Simulation summary

At the r2SCAN+rVV10 with HSE06 band edges level, Cl on S's site in 4H-SnS2 (P63mc) (site 2a at 0 0 0.12, in the growth that favours it most) (remark: further charges may be stable) shows a formation energy (E_F = E_g/2) of -0.07 eV.
According to HSE06, the F_i-Al_Si complex in 4H-carborundum (P63mc, no. 186) (remark: shallow levels aren't counted) has a highest stable charge state of 0 e and a lowest stable charge state of -2 e.
According to r2SCAN, the (0001) surface of Ca3AgAl3Ge2 (P-62m) (ending in Al3Ge2 over Ca3Ag) has a work function of 4.99 eV.
According to HSE06, a random mixed crystal of Al0.5Ga1.5Se3 (Cc, no. 9) has an energy gap E_g from the VBM to the CB valley at k ≈ (0.36, 1, −0.37) of 2.58 eV and an E_g to the CB edge at the BZ-boundary k-point (0.5, 0.5, −0.5) of 2.70 eV.
At the r2SCAN with HSE06 band edges level, the Pr_Ca defect in MgCaSe2 (R-3m, no. 166) (remark: further charges may be stable) shows a number of unpaired spins in the +1 charge state (4f electrons not counted) of 0.00 and a number of unpaired spins in the 0 charge state (4f electrons not counted) of 1.
According to r2SCAN with HSE06 band edges, the Ge_Al defect in corundum (aluminum(III) oxide) has a (+/-) transition level above the valence band of 5.65 eV, a (+/-) transition level below the conduction band of 2.45 eV, a (-/2-) double acceptor level above the valence band of 7.94 eV, a (-/2-) double acceptor level below the conduction band of 0.16 eV, a (2-/3-) triple acceptor level above the valence band of 8.01 eV and a (2-/3-) triple acceptor level below the conduction band of 0.09 eV.
According to HSE06, the (0001) surface of SrZn2P2 (P-3m1) (ending in Zn over P, from the bulk band edges) has an ionization energy of 4.78 eV. Experimentally, SrZn2P2 (P-3m1) has an ionisation energy of 5 eV (powder, photoelectron yield spectroscopy).
At the HSE06 level, the H_i defect in ScLiCs2Cl6 (R-3m, no. 166) shows a (+/-) transition level above the valence band of 3.90 eV and a (+/-) transition level below the conduction band of 1.52 eV.